First-principles data

Crystal, Space group, System, Theory, Remark, Result, measured
TiTa2Nb2N5, C2/m, -, PBE, -, unit-cell parameter a 9.873 Å; b 4.352 Å; cell parameter along the c axis 6.939 Å; density ρ 10.41 g/cc; mean distance to the closest neighbouring atom 2.146 Å; β (conventional cell) 134.6 °, -
antimony arsenide (SbAs), C2, -, PBEsol, -, ΔE relative to the R3m configuration 57.96 meV atom⁻¹, -
Ca2Ir2O5, Pbam, in the unit cell of Ca2Co2O5, r2SCAN, -, mean distance to the closest neighbouring atom 2.016 Å; mean distance d_avg of the 5 nearest atoms from the Ir site 2.003 Å, -
Mo2ZrVSe8, P-3m1, in the unit cell of Hf2ZrVSe8, rVV10, -, net spin moment 0.1 Bohr magnetons per atom, -
Ba2TiSi2O8, P4bm, -, PBE, -, atomic volume 15 Å³/atom, volume 14.55 Å³/atom (diffraction)
CaCu2P2, I4/mmm, -, PBEsol, -, ΔE_f -0.6 eV/atom, -
MnFePtNi, Pmmm, -1.5% uniaxial deformation along [100], LDA, -, mean density of states in a window of roughly ±0.2 eV centred on E_F 1.252 states/eV per atom; spin polarisation of the electronic states near the Fermi level -24.16 %; highest spin moment of any atom 3.052 μB, -
FeCoNi2B2, Fmm2, -, PBE, -, net spin moment 0.5 Bohr magnetons per atom, -
Y2Al3BN6, Cm, -, HSE06@PBE, -, "theoretical direct gap E_g,dir 3.511 eV", -
M-yttrium orthoniobate, -, -2.4% uniaxial deformation along [100], PBEsol, -, atomic volume 12 Å³/atom, unstrained YNbO4 (C2/c): volume 12.22 Å³/atom (diffraction)
zinc-blende manganese mononitride, -, +2% (110) biaxial strain, r2SCAN, -, "E(ε) − E(0) 6.773 meV atom⁻¹; average in-plane normal stress (+ tensile, − compressive) 5.582 GPa", -
Y2Cl3, C2/m, +1.2% biaxial strain in the (001) plane, PET-OMat-S+D3(BJ) (machine-learned potential), -, "E(ε) − E(0) 1.235 meV atom⁻¹; average in-plane normal stress (+ tensile, − compressive) 0.649 GPa", -
wurtzite LiF, P63mc, -, PET-MAD-S 1.6 (machine-learned potential), -, minimum optical phonon frequency ω_min at the Γ point (imaginary modes negative) 152.4 1/cm, -
octalithium silicate (Li8SiO6), P6_3cm, -, PET-OMAD-S+D3(BJ) (machine-learned potential), -, atomic volume 9 Å³/atom, volume 9.03 Å³/atom (diffraction)
zinc-blende cuprous chloride, -, -, B3LYP, -, "theoretical direct gap E_g,dir 2.346 eV", "band gap 3.43 eV (zincblende, 4.2 K, direct)"
Ni6InAs, P4/mmm, +2.4% (100) biaxial strain, PBEsol, -, theoretical E_gap 0.0 eV, -
Ba2ScNbO6, P4/mmm, -0.5% uniaxial deformation along [110], r2SCAN, -, mean strain normal to the load axis 0.125 %, -
Sr2CuO3, Immm, -, LAK, doubtful: it includes the strain energy of another functional's geometry, ΔE_f -2.4 eV/atom, -
MoCo3, P-6m2, -, r2SCAN, -, ΔE_f 0.2 eV/atom, "MoCo3 (P63/mmc): formation enthalpy -21.2 kJ/mol (298 K, solid-electrolyte emf data)"
NaSn2As2, R-3m, -, PBE+D3, doubtful: it includes the strain energy of another functional's geometry, ΔE_f -0.3 eV/atom, -
ordered ZrSi0.5Ge0.5, Pmmm, -, PBE, -, ΔE_f -0.6 eV/atom, -
HfTa2C3, P-3m1, -, PBE, -, ΔE_f -0.8 eV/atom, -
wurtzite gallium(III) phosphide, P6_3mc, -0.8% (10-10) biaxial strain, GW (G0W0 from PBE), -, theoretical E_gap 2.0 eV, "GaP (wurtzite, P63mc): band gap 2.13 eV (nanostructure, 4 K)"
Fe2Co3Pt, Cmmm, -2% (001) biaxial strain, EAM (force field), -, "E(ε) − E(0) 4.632 meV atom⁻¹; average in-plane normal stress (+ tensile, − compressive) -3.053 GPa", -
titanium(IV) selenide (TiSe2), -, 2D form, PBE, -, unit-cell parameter a 3.539 Å; mean distance to the closest neighbouring atom 2.565 Å; separation of the outermost nuclei along the surface normal 3.102 Å; shortest Ti nearest-neighbour distance 2.565 Å; longest Ti bond length in the first coordination shell 2.565 Å, -
ordered Ga0.5Al0.5, R-3m, -, PBE+D3(BJ), -, mean density of states in a window of roughly ±0.2 eV centred on E_F 0.395 states/eV per atom; Fermi velocity averaged over the Fermi surface 14.13 10⁵ m/s; total energy with respect to the Aem2 structure -65.48 meV atom⁻¹, -
ordered Sn0.25Si0.25Ge0.5, Pmm2, -3% (010) biaxial strain, r2SCAN, -, atomic volume 24 Å³/atom, -
HfCoGe2Si2, R3m, -2% (11-20) biaxial strain, PBE, -, atomic volume 16 Å³/atom, -
Co4Pd, Cmcm, -, PBE, -, mean density of states in a window of roughly ±0.2 eV centred on E_F 0.867 states/eV per atom; spin polarisation of the electronic states near the Fermi level -64.16 %; highest spin moment of any atom 1.883 μB, -
In2GaAsBi2, P3m1, at 2 GPa, PBEsol, -, atomic volume 31 Å³/atom, -
GaHO2, -, "2D form, in the unit cell of AuHO2", HSEsol, -, "theoretical direct gap E_g,dir 3.842 eV", -
AgIn, P3m1, -, r2SCAN, -, atomic volume 21 Å³/atom, -